ordered MnSe0.5Te0.5 (P2/m)
functional: vdW-DF-cx
magnetic moment: 0.0 μB per atom

Mg2O6SiTi (R3), under uniaxial strain of -1.2% in the [0001] direction
functional: DFT (PBEsol)
a: 4.932 angstrom
c lattice constant: 13.40 angstrom
crystal density: 3.892 g/cc
average nearest-neighbor distance: 1.855 angstrom
shortest Ti–neighbor distance in the first coordination shell: 1.885 angstrom
longest Ti–neighbour distance in the first coordination sphere: 2.049 angstrom

HfO6Zr2 (I4/mmm)
functional: HSE06@PBE
calculated smallest direct gap: 5.488 eV

TiRuTe (F-43m), on the lattice of TiFeTe
functional: r2SCAN meta-GGA
elastic stiffness coefficient c44: 74.21 GPa
Poisson's ratio νH in the Hill approximation: 0.373
longitudinal wave velocity of the polycrystalline aggregate: 6.345 km s⁻¹
transverse elastic wave velocity in the polycrystal: 2.858 km s⁻¹
Debye temperature ΘD from the average sound velocity: 375.8 K

GeSi6 (R3m), +1% (0001) biaxial strain
functional: GFN1-xTB (tight binding)
electron effective mass: 0.37 m₀

ordered Ge1.5Si1.5N4 (C2), +2.4% (010) biaxial strain
functional: DFT (PBE)
a: 9.661 angstrom
unit-cell parameter b: 6.523 angstrom
c lattice constant: 6.779 angstrom
crystal density: 4.510 g/cc
average nearest-neighbor distance: 1.785 angstrom
shortest Ge–neighbor distance in the first coordination shell: 1.857 angstrom

CoFe2O4 (Fd-3m)
functional: DFT (PBEsol)
volume per atom: 9 Å^3/atom

Zn4Se2STe (Pm), +1.5% biaxial strain in the (010) plane, other dimensions held
functional: PBE+D4
harmonic mean of the directional hole effective masses: 0.232 m₀

λ-Ta2O5 (Pbam), at 10 GPa
functional: PW91
volume per atom: 12 Å^3/atom
measured: Ta2O5 (Pmmm) at ambient pressure: volume 12.73 Å³/atom (diffraction)

LiZn (Pm-3m)
functional: PET-OMat-S (machine-learned potential)
volume per atom: 15 Å^3/atom
measured: LiZn (Fd-3m): volume 15.14 Å³/atom (diffraction)

beta-quartz-type beryllium fluoride
functional: DFT (PBEsol)
volume per atom: 12 Å^3/atom
measured: volume 12.43 Å³/atom (diffraction)

TiTaRu2 (P4/mmm), -0.5% biaxial strain in the (001) plane
functional: r2SCAN meta-GGA
remark: doubtful: the average over energy may be far from the value at the Fermi level itself, and can even change the other way
mean density of states in a window of roughly ±0.2 eV centred on EF: 0.726 states/eV per atom

anatase hafnium oxide
functional: HSE06 hybrid DFT
calculated bandgap: 6.1 eV
measured: HfO2 (phase not stated): band gap 5.65 eV (300 K)

ordered Zn3Ga0.5Al1.5O6 (Cm)
functional: AM05
electron effective mass: 0.26 m₀

C2SiTi (P63mc)
functional: BLYP
remark: doubtful
harmonic mean of the directional hole effective masses: 1.579 m₀

ordered Mg0.5Cd0.25Zn0.25Te (P3m1)
functional: DFT (PBEsol)
electron effective mass: 0.12 m₀

ordered SnSe0.5Te0.5 (R-3m), external pressure of 1.5 GPa
functional: PET-OMat-S (machine-learned potential)
remark: without LO-TO splitting
top zone-centre optical mode: 124 cm-1

AlBiFe2O6 (R3)
functional: DFT (PBEsol)
calculated smallest direct gap: 0.481 eV

ordered SnS0.5Se1.5 (P-3m1), (0001) biaxial strain, ε∥ = +1%, ε⊥ = 0
functional: r2SCAN+D3(BJ)
calculated bandgap: 1.0 eV

O6Pb2TaTi (P4/mmm), +1.6% [110] uniaxial strain, lateral dimensions fixed
functional: DFT (PBE)
remark: doubtful
largest single-site spin moment (m_max): 0.364 μB

BiGeSbTe4, 2D sheet, isotropic in-plane strain of -1%
functional: DFT (PBE)
softest optical mode frequency at q = 0 (negative if unstable): 27.32 cm-1

ordered CaTi0.5Zr0.5O3 (P4/mmm)
functional: DFT-LDA
remark: doubtful: it includes the strain energy of another functional's geometry
formation energy: -3.5 eV atom⁻¹

Ir5B4 (P63/mmc), +1% biaxial strain in the (0001) plane
functional: DFT (PBEsol)
volume per atom: 11 Å^3/atom

CaLaSn6 (P4/mmm), +2% (110) biaxial strain
functional: DFT (PBEsol)
a: 4.736 angstrom
c lattice constant: 9.582 angstrom
crystal density: 6.890 g/cc
average nearest-neighbor distance: 3.295 angstrom
shortest Ca–neighbor distance in the first coordination shell: 3.295 angstrom
longest Ca–neighbour distance in the first coordination sphere: 3.401 angstrom